- InB3N3As (P3m1, No. 156): BEEF-vdW electronic density of states near the Fermi level (within about 0.2 eV) 0.175 states/eV per atom
- VMnIrNi (Pmmm, No. 47): r²SCAN (remark: doubtful) net magnetic moment μ 0.61 μ_B/atom
- ordered Ti0.2Zr0.8 (R-3m, No. 166): PBEsol lowest optical phonon frequency at Γ (imaginary shown as negative) 17.45 1/cm
- Mg6SeTe5 (R3, No. 146): PBEsol Debye characteristic temperature from elastic data 186.1 K
- PdGeTe (Pmn21): PBEsol polycrystalline P-wave velocity 4.240 km s⁻¹, transverse sound velocity vt of the polycrystalline aggregate 2.029 km s⁻¹, Debye characteristic temperature from elastic data 245.2 K
- Al2CO (R-3m): LDA CBM effective mass 0.30 m₀
- CaSb2S4 (R-3m, No. 166): rev-vdW-DF2 (remark: without LO-TO splitting) maximum zone-center phonon frequency (no LO-TO splitting) 279 1/cm
- K3AuC4N4 (R3c, No. 161): PBEsol B0 15 GPa
- Nb5Ga (P2/m, No. 10), -1.5% uniaxial strain along [100]: MACE-MPA-0 (machine-learned potential) lowest optical phonon frequency at Γ (imaginary shown as negative) 94.63 1/cm
- Mg2BC2 (I4/mmm, No. 139): PBEsol (remark: without LO-TO splitting) maximum zone-center phonon frequency (no LO-TO splitting) 1467 1/cm
- ordered CaCu2Te1.5Se0.5 (Cm, No. 8), at 1.5 GPa: PBEsol cell volume per atom 21.4 Å^3/atom
- C11b molybdenum digermanide, +4.5% shear strain between [001] and [100]: r²SCAN (remark: without LO-TO splitting) maximum zone-center phonon frequency (no LO-TO splitting) 267 1/cm
- α-SnS (Pnma), +1.5% biaxial strain in the (001) plane: r²SCAN cell volume per atom 25.8 Å^3/atom; vs experimental value: unstrained SnS (Pnma): volume = 24.19 Å³/atom (diffraction)
- HfTi2Zn3 (P4/mmm, No. 123): RPA@r2SCAN ΔHf -0.18 eV per atom
- diindium pentatelluride (In2Te5) (I4/m, No. 87): PBEsol cell volume per atom 33.2 Å^3/atom; vs experimental value: In2Te5 (C2/c): volume = 35.19 Å³/atom (diffraction)
- Zr2MoMg (P4/mmm, No. 123): PBEsol lowest optical phonon frequency at Γ (imaginary shown as negative) 98.17 1/cm, phonon-limited basal-plane resistivity at 300 K 34.10 micro-ohm cm, c-axis electron-phonon resistivity at 300 K 42.61 micro-ohm cm, total EPC strength λ 0.606, 300 K electron mean free path 3.707 nm
- Zn2HfSnO6 (P21/c): HSE06 (remark: doubtful: it includes the strain energy of another functional's geometry) enthalpy of mixing ΔH_mix from the Pnma end members ZnHfO3 and ZnSnO3 -0.631 meV/atom
- MgZrTiO5 (Cmc21, No. 36): SevenNet-0+D3(BJ) (machine-learned potential) transverse sound velocity vt of the polycrystalline aggregate 3.764 km s⁻¹, Debye characteristic temperature from elastic data 540.5 K
- MgGa2SeSTe2 (P1, No. 1): LDA cell volume per atom 26.7 Å^3/atom
- zinc-blende ZnO: PET-OMat-S+D3(BJ) (machine-learned potential) cell volume per atom 12.1 Å^3/atom; vs experimental value: ZnO (P63mc): volume = 11.90 Å³/atom (293 K, diffraction)
- Cu2CaGeS2Te2 (Fmm2, No. 42): evGW0@r2SCAN calculated energy gap 1.71 eV
- Hf2TiS2Se4 (C2/m, No. 12): rVV10 G_Hill 23.75 GPa, modulus of elasticity (Hill average) 58.80 GPa, νH 0.238
- Pd3FeZn2 (P4/mmm, No. 123): LDA electronic density of states near the Fermi level (within about 0.2 eV) 0.455 states/eV per atom, degree of spin polarisation around EF -45.40 %, largest on-site spin moment 2.828 Bohr magnetons
- CaTi2Ga4 (I4/mmm): HSE06 (remark: doubtful: it includes the strain energy of another functional's geometry) ΔHf -0.46 eV per atom